Computed values

At the LDA level, TaC in P63/mmc shows a density of states within about 0.2 eV of the Fermi energy of 0.405 states/eV per atom and a mean magnitude of the group velocity on the Fermi surface of 6.463 10⁵ m/s.
At the PBEsol level, FLaTe in P4/nmm shows a formation energy from the elements of -2.73 eV/atom.
According to MACE-MPA-0+D3(BJ) (machine-learned potential), CdMg3O4 in Pm-3m (biaxial ε_∥ = -1%, (111) plane) has an average volume per atom of 10.5 A^3/atom.
When Co (cubic close-packed (fcc), nanocrystalline, Fm-3m) is measured, the ordered moment is 1.8 μB (film, 21.6 nm, for Co, 300 K, SQUID magnetometry). At the r2SCAN level, Co in Fm-3m shows a density of states within about 0.2 eV of the Fermi energy of 0.657 states/eV per atom, a mean magnitude of the group velocity on the Fermi surface of 5.505 10⁵ m/s, a spin polarisation of the electronic states near the Fermi level of -62.06 % and a maximum atom-resolved spin moment of 1.984 μB.